Within PBE, ScLiTe2 (11-20) [R3m] (6.9 Å film) is found to have an electron affinity (EA) of 4.14 eV.
tetragonal lanthanum niobate (001) (5.9 Å film) was studied in PBE, where its valence band maximum below the vacuum level equals 6.81 eV.
Within r2SCAN, AgScP2S6 [P-31c] (remark: doubtful: it includes the strain energy of another functional's geometry) is found to have a formation energy from the elements of -0.80 eV atom⁻¹.
SnTiSiO6 [P1] was studied in PBEsol (remark: doubtful: the cell and its end members may not have kept one structure), where its ΔH_mix relative to TiSi2O6 (C2) and TiSn2O6 (C2) equals 71.27 meV atom⁻¹.
Within WC, fcc nickel is found to have a density of states N(E) averaged over approximately EF ± 0.4 eV of 1.523 states/eV per atom, a spin polarization near the Fermi level of -64.02 % and a maximum spin magnetic moment on a single atom of 0.646 Bohr magnetons. In the lab, Ni (Fm-3m) shows an ordered moment of 0.6 μB (for Ni, reduced to saturation at 0 K).
A neutral hydrogen interstitial in lithium thioantimonite (Li3SbS3) [R-3] (28-atom cell) was studied in revPBE, where its total spin magnetic moment of the cell equals 1 Bohr magnetons and its maximum spin magnetic moment on a single atom equals 0.217 Bohr magnetons.
Within PBEsol, FeB-type titanium monosilicide [Pnma] is found to have a cell length a of 6.452 Å, a lattice parameter b of 3.622 Å, a cell length c of 4.964 Å, a density of 4.349 g/cm3, an average nearest-neighbor distance of 2.468 Å and a closest atom–atom distance of 2.391 Å. Experiment gives it a = 6.55, b = 3.64, c = 4.99 Å (published cell of synthetic TiSi, on the paper's own axes) and a density of 4.34 g/cm³ (orthorhombic, printed as specific gravity).
Within HSE06, a (11-20)-oriented slab of tantalum nitride (TaN) (about 7 Å thick, with W for the outermost Ta) (remark: doubtful: this k-mesh is coarse for a metal) is found to have a workfunction of 4.87 eV.
Within r2SCAN, Mg substituting for Na in NaCrSe2 [R-3m] (1 in 7) is found to have a calculated largest eigenvalue gap in the neighborhood of the Fermi level of 0.893 eV and a calculated E_LUMO − E_HOMO of 0.000 eV.
AuAgLi4F10 [Amm2] was studied in PBE, where its formation energy from the elements equals -1.97 eV atom⁻¹.
An oxygen atom occupying a chlorine lattice site in ordered KCl0.5Br0.5 [R-3m] (1 in 7) was studied in r2SCAN, where its cell length a equals 4.540 Å, its cell length c equals 22.04 Å, its average bond length at the dopant site (6 nearest neighbors) equals 2.993 Å and its ΔV/V (per-atom volumes) equals -2.179 %.
ordered In0.25Ga0.75N [P3m1] was studied in PBE, where its calculated largest eigenvalue gap in the neighborhood of the Fermi level equals 0.606 eV and its calculated E_LUMO − E_HOMO equals 0.606 eV. Experimentally, In0.25Ga0.75N (alloy, wurtzite, P63mc) has a band gap of 2.71 eV (film, spectroscopic ellipsometry).
Within PET-MAD-S 1.6 (machine-learned potential), a cadmium atom occupying an antimony lattice site in NiHf6Sb2 [P31m] (1 in 6) is found to have a substitution energy of 2.03 eV.
Within PBEsol, a neutral missing silicon atom (site 2 of 3) in Ti3ZrSi3Ge [Pm] (32-atom cell) is found to have an avg. 1NN radial relaxation around the defect (+ outward, − inward) of -0.021 Å and a displacement d_max of the most displaced host atom of 0.121 Å.
Within PBE, CuNb (11-20) [P63/mmc] (8.0 Å film) is found to have a density of states N(E) averaged over approximately EF ± 0.2 eV of 0.751 states/eV per atom.
A (0001)-oriented slab of lanthanum chloride (LaCl3) (about 9 Å thick, with F for the outermost Cl) was studied in rev-vdW-DF2, where its valence band maximum below the vacuum level equals 6.94 eV.
W3GeSi5 [Cm] was studied in PET-MAD-S 1.6 (machine-learned potential), where its B0 equals 197 GPa.
Within WC, a fluorine atom occupying an oxygen lattice site (site 5 of 6) in Fe2CaSi4O12 [C2] (1 in 24) (remark: not the ground state; doubtful: it includes the strain energy of another functional's geometry) is found to have a substitution energy of -0.39 eV.
Within PET-MAD-S 1.6 (machine-learned potential), the (10-10) surface of indium bismuthide (InBi) [P63/mmc] (14.4 Å film) is found to have a surface energy of 0.40 J m⁻².
Within PBEsol, the (001) surface of RuNi2Si6 [Immm] (11.6 Å film) is found to have an average nearest-neighbor distance of 2.348 Å, a slab thickness between the outermost nuclei of 9.882 Å and a closest atom–atom distance of 2.310 Å.
A titanium atom occupying a niobium lattice site (site 2 of 2) in Nb2YLaO8 [C2] (1 in 4) was studied in PBEsol, where its substitution energy equals 1.72 eV.
Within PBE, TiZr2SiO8 [I-4m2] is found to have a calculated band gap Eg of 3.50 eV.
Within r2SCAN+D3(BJ), MoWS2Se2 [P-3m1] is found to have a cell length a of 3.233 Å and a cell length c of 25.41 Å.
Within LDA, hcp silver (11-20) [P63/mmc] (8.8 Å film) (remark: doubtful: it includes the strain energy of another functional's geometry) is found to have a surface energy of 1.29 J m⁻². Measurements on Ag (Fm-3m) find a mean surface energy of 1.13 J/m².
Within PBEsol, LaO [Fm-3m] is found to have a formation energy from the elements of -2.96 eV atom⁻¹.
A sheet of Sb2OS2 was studied in PBEsol, where its valence band maximum below the vacuum level equals 5.32 eV.
A sheet of MoSeTe [P-3m1] (3 layers) was studied in rev-vdW-DF2, where its average nearest-neighbor distance equals 2.610 Å, its thickness between the outermost atoms equals 17.07 Å and its mean spacing of neighbouring layers equals 6.786 Å.
Within PBEsol, ScGaAl6N8 [F-43m] is found to have a B0 of 190 GPa.
AlGaNP [P2221] was studied in PET-OMAD-S (machine-learned potential), where its shear modulus (VRH average) equals 63.51 GPa, its isotropic Young's modulus in the Voigt–Reuss–Hill (VRH) scheme equals 161.4 GPa, its highest Γ-point phonon frequency of the simulation cell equals 552.6 cm-1, its ν_VRH equals 0.271, its theoretical Vickers hardness (Hv, empirical model) equals 9.589 GPa and its longitudinal wave speed cL in a polycrystal equals 7.199 km/s.
Pt3Cs2S4 [Fmmm] was studied in PBE0@PBE, where its calculated band gap Eg equals 3.41 eV.
Within PBE, PbGe (110) [F-43m] (11.4 Å film) is found to have a surface energy of 0.51 J m⁻².
Within PBE0@PBE, AlGa5PAs5 [Pm] is found to have a calculated largest eigenvalue gap in the neighborhood of the Fermi level of 1.992 eV and a calculated E_LUMO − E_HOMO of 1.992 eV.